Computed values

Crystal & Symmetry & Theory & Atomic volume [Å^3/atom] & experimental value \\
\hline
V$_{6}$WSn intermetallic & Pm$\bar{3}$ & PET-OMat-S (machine-learned potential) & 14.7 & - \\
HfSb$_{2}$ (hafnium antimonide) & P4/nmm & OFR2 & 23.7 & HfSb2 (Pnnm): volume 24.00 Å³/atom (diffraction) \\